Simulation summary

Tb1 Te3 (Cmcm, No. 63) was studied in r2SCAN+rVV10, where its volume equals 30 Å^3/atom. Within r2SCAN+rVV10, Br6 Mn1 Rb2 (Fm-3m, No. 225) is found to have a volume of 30 Å^3/atom. Within DFT (PBE), Cr1 K1 Mn1 S4 (P2_1/m, No. 11) is found to have a volume of 22 Å^3/atom. perovskite-type RbNbO3 (Amm2, No. 38) was studied in r2SCAN+U, where its volume equals 14 Å^3/atom. Experimentally, it has a volume of 13.63 Å³/atom (300 K, diffraction). Within hybrid DFT (HSE06), RbNaS (P4/nmm) is found to have a calculated E_g^dir of 3.54 eV. Li2NbSe2Br (P-6m2) was studied in HSE06+D3, where its calculated band gap equals 1.6 eV. Al4 Ce1 Ru5 (C2/m, No. 12) was studied in DFT (r2SCAN), where its magnetic moment per atom equals 0.0 μ_B/atom. Within DFT (r2SCAN), Br6 Ge1 Rb2 (Fm-3m, No. 225) is found to have an enthalpy of formation of -1.3 eV atom⁻¹. Si2O3Br2 (P321) was studied in hybrid DFT (HSE06), where its calculated E_g^dir equals 6.23 eV. Within r2SCAN+rVV10, Ca1 Nb1 Se2 (P-1, No. 2) is found to have a volume of 21 Å^3/atom. C1 Lu2 Re2 Si2 (C2/m, No. 12) was studied in DFT (r2SCAN), where its volume equals 16 Å^3/atom. BiOF (P31m) was studied in r2SCAN+D4, where its theoretical density equals 8.99 g/cm³ and its decomposition energy (negative if stable) equals 158 meV/atom. In the lab, BiOF (zavaritskite, P4/nmm) shows a density of 9 g/cm³ (measured specific gravity). Within r2SCAN+D4, CH3I (Pnma, No. 62) is found to have a theoretical density of 3.02 g/cm³ and a decomposition energy (negative if stable) of 84 meV/atom. Within DFT (r2SCAN), Al2 Cu1 Ir1 (Cmme, No. 67) is found to have an enthalpy of formation of -0.7 eV atom⁻¹. Within optB86b-vdW, Rh4SbTe7 (P3m1) is found to have an enthalpy of formation of -0.3 eV atom⁻¹. Ni4 P3 Zn1 (Pm, No. 6) was studied in DFT (r2SCAN), where its magnetic moment per atom equals 0.0 μ_B/atom. Within DFT (r2SCAN), elpasolite Rb2KGaF6 (Fm-3m) is found to have a calculated band gap of 7.1 eV. Al3 Be1 N5 Si1 (P1, No. 1) was studied in hybrid DFT (HSE06), where its calculated E_g^dir equals 6.27 eV. Cl2 O1 Si1 (P-1, No. 2) was studied in r2SCAN+D4, where its volume equals 23 Å^3/atom. Within DFT (LDA), ZrPt (Cmcm) is found to have a magnetic moment per atom of 0.0 μ_B/atom. Within DFT (PBEsol), Cs1 Ga1 H4 (Pnma, No. 62) is found to have a theoretical density of 3.12 g/cm³. Hf1 I5 Na1 (C2, No. 5) was studied in DFT (r2SCAN), where its theoretical density equals 4.80 g/cm³, its decomposition energy (negative if stable) equals 25 meV/atom and its atomisation energy per atom equals 3.12 eV atom⁻¹. Within DFT (r2SCAN), Ga2TiO5 (Cmcm) is found to have a volume of 11 Å^3/atom. Cd1 Pb1 Sr2 (Fm-3m, No. 225) was studied in DFT (r2SCAN), where its shear elastic modulus equals 23.6 GPa and its elastic modulus (E) equals 56 GPa. Within DFT (r2SCAN), Al1 Ga1 Th1 (P-6m2, No. 187) is found to have a shear elastic modulus of 69 GPa and an elastic modulus (E) of 168 GPa. Within DD-r2SCANH, Li1 Na1 O1 (P4/nmm, No. 129) is found to have a calculated band gap of 7.2 eV. Fe1 H2 Mn1 O4 (Fdd2, No. 43) (double counting: following, kelvin: 600) was studied in PBEsol+DMFT at 600 K, paramagnetic, where its paramagnetic DMFT band gap equals 1.7 eV, its largest long-lived local moment along one axis in paramagnetic DMFT equals 4.7 μ_B and its largest single-axis instantaneous local moment from dynamical mean-field theory equals 4.75 μ_B. Ga4SeS5 (P1) was studied in r2SCAN+rVV10, where its theoretical density equals 3.95 g/cm³, its decomposition energy (negative if stable) equals 4 meV/atom and its atomisation energy per atom equals 3.81 eV atom⁻¹. Ag1 F3 Mn1 (R-3c, No. 167) (start: HSE06) was studied in DFT (HSE06), where its bandgap of the HSE06 calculation used as input to G0W0 equals 2.80 eV. Within r2SCANh, pseudobrookite-type MgTi2O5 is found to have a calculated band gap of 4.2 eV. Measurements on it find a band gap of 3.6 eV (298 K). Lu2GeO5 (Cmc21) was studied in hybrid DFT (HSE06), where its enthalpy of formation equals -2.9 eV atom⁻¹. Ir2 Li6 Tm1 (P-3m1, No. 164) was studied in DFT (PBE), where its enthalpy of formation equals -0.2 eV atom⁻¹.